DFT results

Ge2N2O in Cm, Na substituting for Ge, 1 in 12; DFT (r2SCAN); substitutional energy 6.16 eV
In3Ga3Al2N8 in C222, Hg substituting for Al, 1 in 4; MGGAC; calculated largest E$_{g}$ near the Fermi energy 1.167 eV; calculated HOMO-LUMO gap 0.000 eV
Cu$_{2}$P in Fm$\bar{3}$m, #225, (111) facet, 6.2 Å thick film; TM (remark: doubtful: it includes the strain energy of another functional's geometry); surface energy γ 1.00 J/m2
Co in R-3m, (0001) surface, 22.6 Å film; MEAM (force field); surface energy γ 1.74 J/m2; vs expt.: Co (Fm-3m): mean surface energy = 2.282 J/m² (high temperature, near melting point)
Nb$_{2}$AlC MAX phase in P6$_{3}$/mmc, #194; rSCAN; density of states within about 0.4 eV of the Fermi energy 0.355 states/eV per atom
V$_{5}$MnSi$_{2}$ in P$\bar{4}$m2, #115, neutral vanadium vacancy (site 2 of 2), 32-atom simulation cell, with respect to the elemental phases; DFT (r2SCAN); defect formation enthalpy ΔH$_{f}$ 3.00 eV
Co$_{4}$P$_{4}$Te$_{3}$Se in Pc, #7; evGW@r²SCAN; calculated bandgap energy 1.12 eV
Sc$_{8}$C$_{3}$N in R$\bar{3}$m, #166, neutral H interstitial, 48 atoms/cell; hybrid DFT (HSE06); density of states within about 0.4 eV of the Fermi energy 0.347 states/eV per atom
ZnTe in R$\bar{3}$m, #166; r²SCAN+D3(BJ); hole conductivity effective mass (directional harmonic mean) 0.366 m₀; vs expt.: ZnTe (zincblende, F-43m): hole mass = 0.68 m_e (300 K)
Zr$_{4}$NiGe in I422, #97, (100) facet, 9.7 Å thick film; DFT (LDA); electron work function 3.31 eV
Nb$_{4}$CrN$_{5}$ in I4/m, #87; hybrid DFT (HSE06); magnetic moment per atom 0.27 μB/atom
ZrS$_{2}$ in Fd$\bar{3}$m, #227, (001) facet, 7.7 Å thick film; r²SCAN+SOC; electron affinity χ 5.08 eV
AsS$_{2}$ in P2$_{1}$, #4; HSE06+D3(BJ); calculated largest E$_{g}$ near the Fermi energy 2.027 eV; calculated HOMO-LUMO gap 2.027 eV
Ti$_{17}$MoSi$_{6}$C$_{6}$ in Amm2, #38; WC; density of states within about 0.4 eV of the Fermi energy 0.597 states/eV per atom
MgZnO2 in Cm; rSCAN; calculated largest E$_{g}$ near the Fermi energy 2.376 eV; calculated HOMO-LUMO gap 2.376 eV; vs expt.: MgZnO2 (alloy, P63mc): band gap = 4.5 eV (film)
Cu$_{14}$ZnIn in P4/mmm, #123, neutral Cu vacancy (site 5 of 5), 32 atoms/cell; r²SCAN+rVV10; density of states within about 0.4 eV of the Fermi energy 0.288 states/eV per atom
InGaN$_{2}$ in Cc, #9, neutral In vacancy (site 1 of 2), 32-atom simulation cell, with respect to the elemental phases; DFT (LDA) (remark: doubtful: it includes the strain energy of another functional's geometry); defect formation enthalpy ΔH$_{f}$ 6.56 eV
CaSn$_{2}$S$_{5}$ in Pmmn, #59, nanosheet, 1L; PET-OMat-S+D3(BJ) (machine-learned potential); cleaving energy 0.28 J/m2
C15 TaV$_{2}$, Ta-site Ca, site fraction 1/8; TM; substitutional energy 4.19 eV
Zr$_{2}$TiSn$_{2}$Se$_{10}$ in C2/m, #12, nanosheet, 2-layer slab; N12; ionization potential 5.42 eV
RbZnAuTe$_{2}$ in Cmme, #67; DFT-PBEsol; ΔE$_{f}$ -0.49 eV per atom
MnFeTi3O8 in Cm; DFT-PBEsol (remark: not the ground state); magnetic moment per atom 0.69 μB/atom
Sc$_{4}$CSe$_{3}$ in Cmmm, #65; SG4; volume per atom 17.8 Å^3/atom
Pd$_{3}$CuSe$_{6}$ in R3, #146; BEEF-vdW; density of states within about 0.4 eV of the Fermi energy 0.497 states/eV per atom
PtNi$_{2}$Cu$_{3}$ in Cm, #8, (010) facet, 3.9 Å thick film; HSE03; density of states within about 0.2 eV of the Fermi energy 0.323 states/eV per atom; highest spin magnetic moment among all atomic sites 1.133 μ_B
CrSeBr in P3m1, #156, nanosheet, 2-layer slab; DFT (LDA); cleaving energy 0.17 J/m2
LaYFe$_{2}$CSi$_{2}$ in Cm, #8; DFT-PBEsol; bulk modulus B 114 GPa
AgInTe$_{2}$ in Pna2$_{1}$, #33, In-site Pb, site fraction 1/8; DFT-PBEsol (remark: doubtful: the moment doesn't fit the electron count, so bands are partly filled on this k-mesh); M$_{tot}$ per cell 0.623 μ_B; highest spin magnetic moment among all atomic sites 0.070 μ_B
Mg$_{2}$Zn$_{6}$S$_{2}$Te$_{5}$I in P1, #1, pair in the close arrangement; DFT-PBEsol; calculated HOMO-LUMO gap 0.972 eV
Mg4CdBeS3Te3 in Cm; DFT (r2SCAN); median photon energy of the optical transitions 6.042 eV; mixing energy relative to Cd$_{5}$BeS$_{3}$Te$_{3}$ and Mg$_{5}$BeS$_{3}$Te$_{3}$ in the Cm structure 12.37 meV/atom
TaAs in P63/mmc, (10-10) surface, 11.6 Å film; SevenNet-l3i5 (machine-learned potential); surface energy γ 1.20 J/m2
Fe2P in Pnma; rMS-RPBEl (remark: doubtful: it includes the strain energy of another functional's geometry); ΔE$_{f}$ -0.38 eV per atom; vs expt.: Fe2P (P-62m): formation enthalpy = -38.3 kcal/mol (298 K)